[DFT-PBEsol] Nb3In (Pm-3n), +2% biaxial strain in the (001) plane: volume = 18.6 Å³ per atom [measured: unstrained Nb3In (Pm-3n): volume 18.64 Å³/atom (diffraction)]
[rev-vdW-DF2] Bi3SbSe2Te4 (Pm): median energy of the optical transitions = 1.875 eV
[DFT-HSE06] AlAsIn5P5 (No. 156), keeping the Ga5AlP5As lattice: calculated band gap = 1.38 eV
[DFT-r2SCAN] PdSr5 (No. 123): energy of formation = -0.17 eV per atom
[MVS] BGa3P4 (No. 121), at a pressure of 12 GPa: hole mass (harmonic mean over directions) = 0.276 m_e
[PET-MAD-S 1.6 (machine-learned potential)] Ge2NZr6 (No. 162): volume = 20.6 Å³ per atom
[DFT-r2SCAN] Ca3Cu2O5 (No. 71), (010) plane strained biaxially by +1%, remaining dimensions unchanged: density of states within about 0.2 eV of the Fermi level = 0.230 states/eV per atom, energy relative to the unstrained cell = 1.761 meV/atom, mean in-plane stress, positive in tension = 2.693 GPa
[DFT-PBEsol] PtMnO2 (R-3m): calculated band gap = 0.00 eV
[DFT-r2SCAN] Ti2Pt2InSb (I-42d), -1.2% biaxial strain in the (001) plane: volume = 19.6 Å³ per atom
[OFR2] MnAu2Sn (Fm-3m): density of states within about 0.2 eV of the Fermi level = 0.284 states/eV per atom, mean Fermi velocity = 8.788 10⁵ m/s, spin polarisation near the Fermi level = -38.09 %, largest spin moment on one atom = 4.039 μB
[DFT-HSE06] Ba2IrPtSe6 (No. 225), at a pressure of 4 GPa: density of states within about 0.2 eV of the Fermi level = 0.704 states/eV per atom
[MACE-MPA-0 (machine-learned potential)] FeCo2Al4 (I4/mmm): shear modulus (Hill average) = 92.01 GPa, Young's modulus (Hill average) = 229.1 GPa, elastic constant C11 = 260.8 GPa, elastic constant C12 = 96.07 GPa, elastic constant C13 = 98.31 GPa, elastic constant C33 = 240.9 GPa
[PET-OMat-S (machine-learned potential)] PdCoAuIn (Pmmm) (remark: without LO-TO splitting): top optical phonon = 190 cm⁻¹
[DFT-r2SCAN] C2N3Ti5 (No. 71), (001) in-plane biaxial strain of -3%: lattice constant a = 2.929 Å, lattice constant b = 4.140 Å, lattice constant c = 15.37 Å, density = 5.443 g/cm³, mean distance to the nearest neighbour = 2.070 Å, shortest distance from Ti to its first shell of neighbours = 2.070 Å
[r²SCAN+D3(BJ)] orthorhombic perovskite magnesium metagermanate: density = 5.299 g/cm³, mean distance to the nearest neighbour = 1.915 Å, lattice constant a = 5.118 Å, lattice constant b = 7.207 Å, lattice constant c = 4.926 Å, shortest distance from Mg to another atom = 2.023 Å [measured: MgGeO3 (ilmenite, R-3): density 4.97 g/cm³]
[HSE06@PBE] HfO8Sn3 (No. 3): calculated band gap = 4.07 eV
[DFT-PBEsol] C4HfW2Zr (No. 12), keeping the ZrW2TaC4 lattice: density of states within about 0.2 eV of the Fermi level = 0.283 states/eV per atom
[WC] AlAuF6 (No. 148) (remark: doubtful: a missing or small moment may come from starting with too little spin, or none): density of states within about 0.2 eV of the Fermi level = 1.285 states/eV per atom
[DFT-HSE06] Cu2Pt3 (No. 166): energy of formation = -0.19 eV per atom
[r²SCAN+rVV10] SSe5TiZr2 (No. 156) (remark: doubtful: the gap is so narrow that the bands may be inverted): hole mass (harmonic mean over directions) = 0.185 m_e
[DFT-PBEsol] Co2IrPtSi4 (No. 47): energy of formation = -0.37 eV per atom
[DFT-HSE06] NbPt14Ti (No. 2): energy of formation = -0.51 eV per atom
[DFT-r2SCAN] WNi2 (Cmcm), +1% biaxial strain in the (001) plane: volume = 12.3 Å³ per atom
[DFT-HSE06] Ba3Bi4Cu2Mg2 (No. 164): calculated smallest direct gap = 0.479 eV, hole mass (harmonic mean over directions) = 0.072 m_e
[DFT-r2SCAN] Al2Li2S3Se (No. 42), ordered P1 structure with 67% unlike-atom pairs: volume = 20.2 Å³ per atom
[PET-OMat-S (machine-learned potential)] AgHg2InS2Se2 (No. 7): shear modulus (Hill average) = 15.35 GPa, Young's modulus (Hill average) = 41.41 GPa, highest zone-centre vibration of the computed cell = 275.2 cm⁻¹, energy relative to the Fmm2 order = -1.620 meV/atom, Poisson's ratio (Hill average) = 0.349, longitudinal speed of sound in a polycrystal = 3.246 km/s
[r²SCAN+rVV10] boron monosulfide (BS) (No. 194): calculated band gap = 0.00 eV [measured: BS (rhombohedral (r-BS), R-3m): optical gap 3.1 eV (powder, absorption onset at 400 nm, p-type, UV-vis absorption)]
[DFT-r2SCAN] W2MoS2Se4 (P3m1): calculated smallest direct gap = 0.901 eV
[SevenNet-0 (machine-learned potential)] Mg2ScZr2 (No. 139) (remark: doubtful: it relaxed to a cell whose proportions differ from the given one's by over 8%): volume = 23.1 Å³ per atom
[PBEsol+DMFT] V2Au (I4/mmm): largest lasting moment of a d shell in the paramagnet = 0.266 μB, largest instantaneous moment of a d shell = 1.960 μB, mass enhancement of the quasiparticles = 1.379
[optB88-vdW] O3PbZn2 (No. 71), keeping the BaZn2O3 lattice: calculated band gap = 1.48 eV
[HSE06+D3] C4OS5 (Pc), at 2 GPa: calculated band gap = 2.20 eV